First-principles data

Calculations on Ga2Al2As3Sb (Pm) with GFN1-xTB (tight binding) yield a B_0 of 61 GPa.

Calculations on the tantalum niobium molybdenum phosphide Ta2NbMoP4 (P3m1) with PET-OMat-S (machine-learned potential) yield a B_0 of 195 GPa.

Calculations on Ge3Hf3N8 (C2) with PET-OMat-S (machine-learned potential) yield a B_0 of 121 GPa.

With PET-OMat-S (machine-learned potential), we obtain for the zirconium cobalt silicide ZrCoSi2 (Pmn21) a B_0 of 157 GPa.

With PET-OMAD-S (machine-learned potential), we obtain for Pb2CGe (R3m) a B_0 of 51 GPa.

Calculations on the lead gold selenide PbAu2Se4 (I41/a) with MACE-MPA-0 (machine-learned potential) yield a B_0 of 38 GPa.

With DFT-r2SCAN, we obtain for the cesium tin bromide CsSnBr3 (Pm-3m) (on the lattice of CsSnI3) a B_0 of 7 GPa.

With MACE-MPA-0 (machine-learned potential), we obtain for L12 PdFe3 a B_0 of 139 GPa.

Calculations on Sn3Ge3N8 (R3) with DFT-PBE yield a B_0 of 122 GPa.

Calculations on LiRuCd2 (Fm-3m) (on the lattice of LiRuIn2) with DFT-PBE yield a B_0 of 82 GPa.

With MACE-MPA-0 (machine-learned potential), we obtain for intermetallic CaCdAl (P-62m) a B_0 of 40 GPa.

With MACE-MPA-0 (machine-learned potential), we obtain for Ti2NbN3 (C2/m) a B_0 of 267 GPa.

Calculations on NbN (I41md) with DFT-PBE yield a B_0 of 316 GPa. Measurements on NbN (hexagonal epsilon, P63/mmc) find a bulk modulus of 373 GPa (ceramic, 300 K, ultrasonic measurements).

With PET-MAD-S 1.6+D3(BJ) (machine-learned potential), we obtain for hexagonal InN a B_0 of 143 GPa. When it is measured, the bulk modulus is 139 GPa (wurtzite, from measured elastic constants).

Calculations on CuScSSe (Pmm2) with PET-MAD-S 1.6 (machine-learned potential) yield a B_0 of 68 GPa.

Calculations on ZrSSe (P3m1) (on the lattice of SnSSe) with rev-vdW-DF2 yield a B_0 of 30 GPa.

With PET-OMat-S (machine-learned potential), we obtain for intermetallic TaAlW5Mo (R3m) a B_0 of 247 GPa.

With DFT-PBE, we obtain for the yttrium aluminum oxide YAlO3 (R3m) a B_0 of 169 GPa. Experimentally, YAlO3 (Pnma) has a bulk modulus of 192 GPa.

Calculations on the sodium bismuth selenide NaBiSe2 (R-3m) with PBE+D3(BJ) yield a B_0 of 40 GPa.

Calculations on MgGeN2 (P3m1) with MACE-MPA-0 (machine-learned potential) yield a B_0 of 129 GPa.

Calculations on MgCd3S2Se2 (P3m1) with DFT-r2SCAN yield a B_0 of 55 GPa.

Calculations on Li4GeSiTe6 (Cm) with PET-OMat-S (machine-learned potential) yield a B_0 of 22 GPa.

With MACE-MPA-0 (machine-learned potential), we obtain for the strontium aluminum bismuth oxide Sr2AlBiO6 (P4/mmm) a B_0 of 127 GPa.

Calculations on rock-salt HfN (Fm-3m) with DFT-r2SCAN yield a B_0 of 292 GPa. In experiments on HfN (Fm-3m), the bulk modulus is 306 GPa (rock salt, from single-crystal elastic constants).

Calculations on TaNb5AsP5 (Cm) with PET-MAD-S 1.6 (machine-learned potential) yield a B_0 of 168 GPa.

Calculations on Al4As3Bi (P3m1) with DFT-PBEsol yield a B_0 of 62 GPa.

With PET-MAD-S 1.6 (machine-learned potential), we obtain for Sn5C4Ge (R3m) (remark: doubtful: it relaxed to a cell whose proportions differ from the given one's by over 8%) a B_0 of 106 GPa.

With SevenNet-l3i5 (machine-learned potential), we obtain for LaRe2SiC (Cmcm) a B_0 of 201 GPa.

With PET-OMat-S (machine-learned potential), we obtain for the ruthenium platinum nickel silicide RuPt3Ni4Si8 (Pm) a B_0 of 171 GPa.

With PET-OMat-S+D3(BJ) (machine-learned potential), we obtain for InGa3Te2Se2 (P3m1) a B_0 of 29 GPa.

With SevenNet-0 (machine-learned potential), we obtain for the hafnium vanadium carbide Hf3VC4 (Pm-3m) a B_0 of 261 GPa.

Calculations on the yttrium gallium aluminum nitride YGaAl2N4 (Cm) with DFT-PBEsol yield a B_0 of 161 GPa.